Calculated properties

Crystal  Symmetry  System  Method  Remark  Theoretical smallest valence-to-conduction band gap at the same k-point [eV]  observed
GaAl2As3  P3m1  +1.5% biaxial strain in the (0001) plane, other dimensions held  HSE06@PBE  -  1.568  -
CaH$_{2}$O$_{2}$  -  2D form, +3% biaxial strain in its plane  HSE06@PBE  -  5.333  -
GaYN$_{2}$  #156  -  GW (G₀W₀@PBE)  -  1.498  -
BaPbHfZrO6  Pmmm  -  PBE  -  3.612  -
NaLiCu$_{2}$Se$_{2}$  #99  +3% uniaxial strain along [001]  GW (G₀W₀@PBE)  -  0.797  -
GeSb$_{2}$Se$_{4}$  -  2D form  LDA  doubtful: the gap is so narrow that the bands may be crossed or inverted  0.374  -
Cs$_{2}$AuInBr$_{6}$  #139  on the lattice of Cs2AgInBr6  HSE06  -  1.643  -
CdZn3Se4  P-43m  +1.6% biaxial strain in the (001) plane, other dimensions held  HSE06@PBE  -  1.861  CdZn3Se4 (alloy, F-43m): band gap = 2.46 eV (film, 15 K, photoluminescence)